Simulation summary

| crystal | space group | system | functional | remark | result | expt. |
|---|---|---|---|---|---|---|
| CuBC4N4 | P-43m | Pt substituting for Cu, 1 in 4 | DFT (r2SCAN) | doubtful | calculated largest Eg near the Fermi energy 1.598 eV | - |
| Zn7S6Te | R3m | - | BEEF-vdW | - | calculated largest Eg near the Fermi energy 0.249 eV; calculated energy of the lowest unoccupied state relative to the highest occupied state 0.249 eV | - |
| monoclinic Zn3PBrI2 | #6 | - | r²SCANh | - | calculated largest Eg near the Fermi energy 2.722 eV; calculated energy of the lowest unoccupied state relative to the highest occupied state 2.722 eV | - |
| monoclinic Cs2AgCl7 | #12 | - | hybrid DFT (HSE06) | doubtful | calculated largest Eg near the Fermi energy 1.752 eV | - |
| layered hexagonal MgMoN2 | - | - | DD-r²SCANH | - | calculated largest Eg near the Fermi energy 1.249 eV; calculated energy of the lowest unoccupied state relative to the highest occupied state 1.249 eV | - |
| LuSBr | Pmmn | neutral H interstitial, 24-atom cell | HSE06+D3(BJ) | - | calculated largest Eg near the Fermi energy 1.473 eV; calculated energy of the lowest unoccupied state relative to the highest occupied state 1.439 eV; M_tot per cell 1 μ_B; maximum site-projected spin moment 0.416 μ_B | - |
| monoclinic MgAu2F8 | #14 | - | hybrid DFT (HSE06) | - | calculated largest Eg near the Fermi energy 4.404 eV; calculated energy of the lowest unoccupied state relative to the highest occupied state 4.404 eV | - |
| triclinic AgP2BiS6 | #2 | - | hybrid DFT (HSE06) | - | calculated largest Eg near the Fermi energy 2.127 eV; calculated energy of the lowest unoccupied state relative to the highest occupied state 2.127 eV | band gap = 1.7 eV (powder, 295 K, diffuse reflectance) |
| monoclinic GaAl5N5P | #8 | V_{N}^0 center (site 4 of 5), 36-atom supercell | DFT (r2SCAN) | - | calculated largest Eg near the Fermi energy 0.329 eV; calculated energy of the lowest unoccupied state relative to the highest occupied state 0.329 eV | - |
| stannite Cu2CdSnTe4 | - | - | TASK | - | calculated largest Eg near the Fermi energy 0.878 eV; calculated energy of the lowest unoccupied state relative to the highest occupied state 0.380 eV | - |
| tetragonal InGa5Al2N8 | #115 | O_{N} center (next to 1 Al and 3 Ga), 1 out of 16 | hybrid DFT (HSE06) | - | calculated largest Eg near the Fermi energy 2.764 eV; calculated energy of the lowest unoccupied state relative to the highest occupied state 0.000 eV | - |
| monoclinic LaYTl2S4 | #10 | Cl_{S} center (next to 2 La, 3 Tl and 1 Y), 1 out of 16 | hybrid DFT (HSE06) | - | calculated largest Eg near the Fermi energy 2.287 eV; calculated energy of the lowest unoccupied state relative to the highest occupied state 0.000 eV | - |
| SrPb2Te3 | P-3m1 | neutral Te vacancy (next to 3 Pb and 3 Sr), 24-atom cell | TASK | - | calculated largest Eg near the Fermi energy 1.301 eV; calculated energy of the lowest unoccupied state relative to the highest occupied state 1.301 eV | - |
| monoclinic Y3Sc3In2N8 | #10 | V_{In}^0 center (site 2 of 2), 32-atom supercell | r²SCAN+rVV10 | - | calculated largest Eg near the Fermi energy 0.765 eV; calculated energy of the lowest unoccupied state relative to the highest occupied state 0.000 eV | - |
| monoclinic Hg3ZrSe2Cl6 | #14 | - | HSE06+D3(BJ) | - | calculated largest Eg near the Fermi energy 3.854 eV; calculated energy of the lowest unoccupied state relative to the highest occupied state 3.854 eV | - |
| GaAl6P6As | R3m | neutral P vacancy (site 2 of 6), 42-atom cell | hybrid DFT (HSE06) | doubtful | calculated largest Eg near the Fermi energy 0.702 eV; M_tot per cell 0.500 μ_B; maximum site-projected spin moment 0.054 μ_B | - |
| orthorhombic CaLaAgSe3 | #63 | Ag_{La}^0 center, 36-atom supercell | DD-RSH-CAM | doubtful: the cell's symmetry or starting geometry may have kept it from a lower structure | calculated largest Eg near the Fermi energy 1.270 eV; calculated energy of the lowest unoccupied state relative to the highest occupied state 1.008 eV | - |
| monoclinic TaNbO5 | #5 | V_{O}^0 center (site 1 of 6), 28-atom supercell | DFT (r2SCAN) | - | calculated largest Eg near the Fermi energy 2.511 eV; calculated energy of the lowest unoccupied state relative to the highest occupied state 0.541 eV | - |
| tetragonal Ga2S2Te | #109 | - | mBEEF | - | calculated largest Eg near the Fermi energy 2.642 eV; calculated energy of the lowest unoccupied state relative to the highest occupied state 2.642 eV | - |
| hexagonal LiBaSb | #194 | - | hybrid DFT (HSE06) | - | calculated largest Eg near the Fermi energy 1.152 eV; calculated energy of the lowest unoccupied state relative to the highest occupied state 1.152 eV | - |
| rhombohedral NaBi2TaO6 | #146 | Zr_{Ta} center, 1 out of 4 | HSE03 | - | calculated largest Eg near the Fermi energy 2.891 eV; calculated energy of the lowest unoccupied state relative to the highest occupied state 0.747 eV; M_tot per cell 1 μ_B; maximum site-projected spin moment 0.167 μ_B | - |
| rhombohedral CdHgS2 | #166 | In_{Hg} center, 1 out of 7 | hybrid DFT (HSE06) | - | calculated largest Eg near the Fermi energy 0.949 eV; calculated energy of the lowest unoccupied state relative to the highest occupied state 0.000 eV | - |
| monoclinic Zn7S6Se | #8 | V_{S}^0 center (site 5 of 6), 28-atom supercell | revM11 | - | calculated largest Eg near the Fermi energy 7.520 eV; calculated energy of the lowest unoccupied state relative to the highest occupied state 7.520 eV | - |
| monoclinic HfSnPt2Se8 | #10 | Rh_{Pt} center (site 2 of 2), 1 out of 4 | hybrid DFT (HSE06) | - | calculated largest Eg near the Fermi energy 0.642 eV; calculated energy of the lowest unoccupied state relative to the highest occupied state 0.000 eV | - |
| trigonal Ag2HPO4 | #151 | - | DD-r²SCANH | - | calculated largest Eg near the Fermi energy 4.281 eV; calculated energy of the lowest unoccupied state relative to the highest occupied state 4.281 eV | - |
| orthorhombic AgInPtO4 | #74 | Ni_{Ag} center, 1 out of 4 | HISS | doubtful: the moment doesn't fit the electron count, so bands are partly filled on this k-mesh | calculated largest Eg near the Fermi energy 2.333 eV; calculated energy of the lowest unoccupied state relative to the highest occupied state 0.000 eV; M_tot per cell 2 μ_B; maximum site-projected spin moment 1.775 μ_B | - |
| Al5P4Sb | Cm | - | DFT (LDA) | - | calculated largest Eg near the Fermi energy 0.596 eV; calculated energy of the lowest unoccupied state relative to the highest occupied state 0.596 eV | - |
| tetragonal MgZnS2 | #115 | - | hybrid DFT (HSE06) | - | calculated largest Eg near the Fermi energy 3.767 eV; calculated energy of the lowest unoccupied state relative to the highest occupied state 3.767 eV | - |
| trigonal Pb3Sn3SSe5 | #156 | V_{Sn}^0 center (site 1 of 3), 36-atom supercell | DFT (r2SCAN) | - | calculated largest Eg near the Fermi energy 0.291 eV; calculated energy of the lowest unoccupied state relative to the highest occupied state 0.000 eV | - |
| monoclinic Rb3FeO3 | #12 | Co_{Fe} center, 1 out of 6 | DD-r²SCANH | - | calculated largest Eg near the Fermi energy 4.689 eV; calculated energy of the lowest unoccupied state relative to the highest occupied state 4.689 eV; M_tot per cell 1 μ_B; maximum site-projected spin moment 3.982 μ_B | - |
| hexagonal YAlCO | #186 | V_{C}^0 center, 32-atom supercell | r²SCAN+D3(BJ)-ATM | - | calculated largest Eg near the Fermi energy 0.755 eV; calculated energy of the lowest unoccupied state relative to the highest occupied state 0.000 eV | - |
| In2Ga3PAs4 | Cm | Al substituting for In (next to 3 As and 1 P), 1 in 6 | HISS | - | calculated largest Eg near the Fermi energy 1.533 eV; calculated energy of the lowest unoccupied state relative to the highest occupied state 1.533 eV | - |